DFT results

PbNb<sub>5</sub> in Cmmm, No. 65, +2.4% shear strain between [001] and [100] by DFT (r2SCAN) -> density of states within about 0.2 eV of the Fermi level 0.790 states/eV per atom, energy relative to the unstrained cell 2.468 meV/atom, shear stress 1.772 GPa
CrLiRbO<sub>4</sub> in P6<sub>3</sub>, No. 173 by hybrid DFT (HSE06) -> lattice constant a 5.418 Å, lattice constant c 9.205 Å, density 2.957 g/cm³, mean distance to the nearest neighbour 1.865 Å [measured: a = 5.463, c = 9.147 Å (diffraction)]
CrV<sub>2</sub>C<sub>2</sub> in Cmc2<sub>1</sub>, No. 36 by DFT (r2SCAN) -> lattice constant a 2.892 Å, lattice constant b 9.269 Å, lattice constant c 7.052 Å, density 6.252 g/cm³, mean distance to the nearest neighbour 1.986 Å
PdNiBaP<sub>4</sub> in I-4m2, No. 119, -1.5% uniaxial strain along [100] by SevenNet-l3i5 (machine-learned potential) -> volume 18.7 Å³/atom
RbNaPo in P4/nmm by DFT (PBEsol) (remark: doubtful) -> mean electronic relative permittivity 5.082, long-wavelength refractive index (mean over directions) 2.254
ScSiTe<sub>3</sub> in P-31m, No. 162 by SCAN+rVV10 -> electron effective mass 0.51 m_e
MnCu<sub>2</sub>SiSe<sub>4</sub> in I-42m, No. 121 by MACE-MPA-0 (machine-learned potential) (remark: without LO-TO splitting) -> highest zone-center phonon 363 cm-1
VMgO<sub>3</sub> in Cmcm, No. 63, -1% biaxial strain in the (010) plane by DFT (PBEsol) -> volume 13.7 Å³/atom [measured: unstrained VMgO3 (Cmmm): volume 13.88 Å³/atom (diffraction)]
LaSiBi<sub>2</sub> in P4/mmm, No. 123 by PET-OMat-S (machine-learned potential) (remark: without LO-TO splitting) -> highest zone-center phonon 148 cm-1
GaMo in Pnma, No. 62 by PBEsol+DMFT -> largest lasting moment of a d shell in the paramagnet 0.341 μB, largest instantaneous moment of a d shell 1.830 μB, mass enhancement of the quasiparticles 1.320
SbS in F-43m, No. 216 by rVV10 -> density 3.873 g/cm³, mean distance to the nearest neighbour 2.777 Å, lattice constant a 6.413 Å, shortest distance from Sb to another atom 2.777 Å
Fe<sub>2</sub>MgO<sub>4</sub> in Fd-3m, No. 227 by hybrid DFT (HSE06) (remark: not the ground state) -> largest spin moment on one atom 4.224 μB [measured: ordered moment 3.89 μB (spinel, for Fe, Fe3+ on tetrahedral A site, 14 mol% Mg on A sites, neutron diffraction)]
CsCdSb in P63mc by DFT (PBEsol) -> volume 43.5 Å³/atom
SrPbZn2O2S2 in P3m1, +1.2% uniaxial strain along [11-20] by r2SCAN+rVV10 -> median energy of the optical transitions 6.219 eV, energy relative to the unstrained cell 0.713 meV/atom, uniaxial stress, positive in tension 1.016 GPa
ZnSnSSe in P3m1, No. 156, +2% biaxial strain in the (0001) plane by GW (G0W0 from PBEsol) -> calculated band gap 1.25 eV
RhTa in Cmmm, No. 65 by PET-MAD-S 1.6 (machine-learned potential) -> formation energy -0.43 eV/atom